MACE-MPA-0 (machine-learned potential) run on Sc4PdPt2Ga in R-3m finished: lowest zone-centre optic mode frequency (negative when imaginary) = 48.75 cm-1
r²SCAN run on Mn5Te4 in I4/m, spins ferromagnetic finished: magnetic moment = 2.52 Bohr magnetons per atom
r²SCAN run on B2 CoGa, +1.5% (111) biaxial strain finished: V/N = 11.7 A^3/atom; vs lab value: unstrained CoGa (Pm-3m): volume 11.92 Å³/atom (diffraction)
GGA-PBEsol run on ordered TiSi0.5Ge0.5O4 in I-4m2, constrained to the Zr2SiGeO8 lattice finished: threshold energy for strong absorption (10 per micrometer) = 2.547 eV, 589 nm reflectivity = 24.77 %, index of refraction at 589 nm = 2.982, optical constant k at λ = 589 nm = 0.002, index of refraction at 193 nm = 1.308, optical constant k at λ = 193 nm = 1.605
optB88-vdW run on ordered Mo2In0.5Al0.5C in P-6m2 finished: mean density of states in a window of roughly ±0.2 eV centred on EF = 0.597 states/eV per atom
GGA-PBEsol run on kesterite-type Cu2ZnSnS4, uniaxial [110] strain of -3.6%, laterally clamped finished: energy relative to the unstrained structure = 10.96 meV atom⁻¹, uniaxial stress σ (positive in tension) = -4.899 GPa
Stillinger-Weber (force field) run on ordered Cd0.25Hg0.25Zn0.5Te in Cm finished: G_Hill = 18.70 GPa, isotropic Young's modulus in the Voigt–Reuss–Hill (VRH) scheme = 49.68 GPa, νH = 0.328, aggregate compressional wave velocity VP = 3.382 km s⁻¹, vt (polycrystal) = 1.709 km s⁻¹, Debye temperature from elastic constants = 181.7 K
r²SCAN run on ScCu4Cd in F-43m finished: mean density of states in a window of roughly ±0.2 eV centred on EF = 0.476 states/eV per atom, G_Hill = 60.29 GPa, isotropic Young's modulus in the Voigt–Reuss–Hill (VRH) scheme = 155.8 GPa, single-crystal elastic constant C11 = 190.4 GPa, single-crystal elastic constant C12 = 92.51 GPa, single-crystal elastic constant C44 = 69.29 GPa
PET-OMat-S (machine-learned potential) run on CrRu3 in Imm2 finished: V/N = 13.3 A^3/atom
LDA (VWN) run on Ga2CrTeO8 in Cmmm finished: magnetic moment = 0.17 Bohr magnetons per atom
revM06 run on PbMg2As2O8 in R-3, constrained to the BaMg2As2O8 lattice finished: calculated minimum direct energy gap = 7.091 eV
r²SCAN run on SiGeO4 in P21/c finished: formation energy from the elements = -2.37 eV/atom
TM run on Ir5Co7 in P3m1 (remark: not the ground state) finished: mean density of states in a window of roughly ±0.4 eV centred on EF = 1.110 states/eV per atom, DOS spin polarization near EF = -11.32 %, largest local spin magnetic moment μ_spin = 1.810 Bohr magnetons
r²SCAN run on MnZnF4 in C2/c finished: effective mass of electrons = 0.47 m0
PET-OMat-S (machine-learned potential) run on In2B2As3P in Fmm2 finished: Debye temperature from elastic constants = 319.2 K
EAM (force field) run on Ag2CuAl in P4/mmm, constrained to the Ni2CuAl lattice (remark: doubtful: it relaxed to a cell whose proportions differ from the given one's by over 8%) finished: K0 = 232 GPa
PET-OMAD-S (machine-learned potential) run on ordered Sn0.5Si0.5C3 in Amm2 finished: V/N = 17.9 A^3/atom
HSE run on Ba2PbS3 in P-3m1, P-3m1 order with 33% unlike pairs finished: calculated band-gap energy = 2.83 eV
MACE-MPA-0 (machine-learned potential) run on Nb2Cu3Ni in P6_3/mmc finished: V/N = 13.7 A^3/atom
r2SCAN+rVV10 run on Cs2CrOBr5 in I4mm finished: largest local spin magnetic moment μ_spin = 1.457 Bohr magnetons
r2SCAN+D3(BJ) run on ZrS2 in P-6m2 finished: threshold energy for strong absorption (10 per micrometer) = 1.417 eV, 589 nm reflectivity = 29.38 %, index of refraction at 589 nm = 3.026, optical constant k at λ = 589 nm = 0.964, index of refraction at 193 nm = 2.118, optical constant k at λ = 193 nm = 1.881; vs lab value: ZrS2 (P-3m1): refractive index 1.74 (along c)
PET-OMat-S+D3(BJ) (machine-learned potential) run on Na4Y2ScInS8 in C2/m, +2% (100) biaxial strain finished: energy relative to the unstrained structure = 5.824 meV atom⁻¹, average of the two in-plane principal stresses (tension taken as positive) = 2.111 GPa
PET-MAD-S 1.6 (machine-learned potential) run on NaAg2AlCl6 in R3, (10-10) plane strained biaxially by +2.4%, remaining dimensions unchanged finished: energy relative to the unstrained structure = 5.172 meV atom⁻¹, average of the two in-plane principal stresses (tension taken as positive) = 1.459 GPa
GGA-PBEsol run on CuInSnTeSe3 in P1, uniaxial [010] strain of +2.4%, laterally clamped finished: energy relative to the unstrained structure = 1.981 meV atom⁻¹, uniaxial stress σ (positive in tension) = 1.130 GPa
GGA-PBEsol run on ordered Ba0.5Sr0.5TiO3 in R3m finished: calculated band-gap energy = 2.13 eV; vs lab value: Ba0.5Sr0.5TiO3 (alloy, Pm-3m): band gap 3.46 eV (film, optical absorption edge)
r2SCAN+rVV10 run on Sn2GeS6 in P-3m1, on the lattice of Sn2GeSe6 finished: calculated band-gap energy = 0.83 eV
WC run on TiRuSi in P-62m finished: mean density of states in a window of roughly ±0.2 eV centred on EF = 0.630 states/eV per atom
PET-MAD-S 1.6 (machine-learned potential) run on Cu2ZnSnSe2Te2 in C2 finished: G_Hill = 23.06 GPa, isotropic Young's modulus in the Voigt–Reuss–Hill (VRH) scheme = 60.60 GPa, νH = 0.314, aggregate compressional wave velocity VP = 3.826 km s⁻¹, vt (polycrystal) = 1.991 km s⁻¹, Debye temperature from elastic constants = 224.3 K
SCAN run on CrMoO3 in R-3c finished: mean density of states in a window of roughly ±0.2 eV centred on EF = 0.780 states/eV per atom, DOS spin polarization near EF = 10.49 %, largest local spin magnetic moment μ_spin = 3.585 Bohr magnetons
HSE run on ordered HfRhSb0.75As0.25 in P-43m finished: ρ_calc = 11.02 g/cc, average nearest-neighbor distance = 2.664 Å, cell length a = 6.180 Å, average distance from the Hf site to its 4 nearest neighbors = 2.676 Å
rev-vdW-DF2 run on PtSSe in R3m, 50% unlike-species pairs, R3m ordering finished: V/N = 20.3 A^3/atom
GGA-PBEsol run on Cu5PtNi2 in I4/mmm finished: lowest zone-centre optic mode frequency (negative when imaginary) = 109.2 cm-1